Calculations on Cu3 K1 Mn1 S4 [P-43m, no. 215] ((001) plane strained biaxially by +1.5%) with DFT-PBEsol yield a DOS within ~0.2 eV of E_F of 0.556 states/eV per atom, a spin polarization P close to the Fermi level of 100 %, a maximum local spin moment of 2.572 Bohr magnetons, a strain energy of 0.892 meV/atom and an average in-plane stress (tensile positive) of 0.510 GPa.
With DFT-r2SCAN, we obtain for ordered Si0.5Ge0.25Sn0.25 [P3m1, no. 156] ((0001) in-plane biaxial strain of -4.5%, no out-of-plane cell relaxation) an avg. NN distance r_NN of 2.389 Å, a distance from tin to the closest atom in its first coordination shell of 2.522 Å and a largest Sn–ligand distance in the first coordination shell of 2.693 Å.
Calculations on a nanosheet of Pd1 Pt1 S2 Se2 (uniaxially strained by +1.5% along a shortest lattice vector, transverse dimensions unchanged) with MACE-MPA-0 (machine-learned potential) yield a strain energy of 2.336 meV/atom and a uniaxial stress (tension positive) of 0.912 N/m.
With PBE+U, we obtain for K1 Ni1 O4 Si1 [P6_3, no. 173] an atomic volume of 15.4 Å³ per atom.
Calculations on Cd2 S2 Se1 Zn1 [Imm2, no. 44] ((010) plane strained biaxially by -2.4%) with DFT-PBE yield a length of lattice vector a of 4.013 Å, a b-axis length of 4.238 Å, a unit cell dimension c of 17.30 Å, a density of 4.890 g/cm³, an avg. NN distance r_NN of 2.474 Å and a distance from selenium to the closest atom in its first coordination shell of 2.484 Å.
With DFT-PBEsol, we obtain for L12 LuPt3 [Pm-3m, no. 221] (in the NdPt3 lattice) a DOS within ~0.2 eV of E_F of 0.740 states/eV per atom and a mean Fermi speed of 3.797 10⁵ m/s.
Calculations on Co1 Ge1 Ir1 [P6_3/mmc, no. 194] with rSCAN yield a calculated bandgap of 0.00 eV.
Calculations on Ga1 P1 with DFT-r2SCAN yield a direction-averaged hole mass m_h (harmonic mean) of 0.227 m₀ and a melting temperature of 1741 K. As measured, Ga1 P1 (F-43m) has a hole mass of 0.6 m_e (single value) and a melting point of 1730 K (CRC Handbook value).
Calculations on HfTi2 [C2/m] (-1.2% uniaxial strain along [001]) with DFT-PBE yield an atomic volume of 19.1 Å³ per atom.
With DFT-PBE, we obtain for Mg1 O1 an atomic volume of 9.6 Å³ per atom. Experimentally, Mg1 O1 (Fm-3m) has a volume of 9.34 Å³/atom (diffraction).
With DFT-PBEsol, we obtain for Al1 Ba2 O6 Ta1 [P4/mmm, no. 123] ((100) plane strained biaxially by -1%) (remark: doubtful) an electron effective mass m* of 0.41 m₀.
With PET-OMat-S (machine-learned potential), we obtain for Al1 Na1 Si1 [P4/nmm, no. 129] an atomic volume of 21.0 Å³ per atom. In the lab, it shows a volume of 21.03 Å³/atom (diffraction).
With DFT (LDA), we obtain for ordered In0.5Al0.5MnSn [P4mm, no. 99] (magnetic moments reversed on every other (100) plane) an atomic volume of 18.4 Å³ per atom.
With DFT-PBEsol, we obtain for ordered Ba0.5Ca0.5TiO3 [Pmm2, no. 25] a density of 5.009 g/cm³, an avg. NN distance r_NN of 2.029 Å, a length of lattice vector a of 3.888 Å, a b-axis length of 7.766 Å, a unit cell dimension c of 4.052 Å and a mean bond length between the Ca site and its 8 nearest neighbours of 2.571 Å.
With LAK, we obtain for Co3 Fe2 Pd3 [P4mm, no. 99] an atomic volume of 13.7 Å³ per atom.
With PW91, we obtain for B1 Si2 Ti6 [P-62m, no. 189] (applied [1-100]–[0001] shear of +3%) a density of states at the Fermi energy of 0.614 states/eV per atom.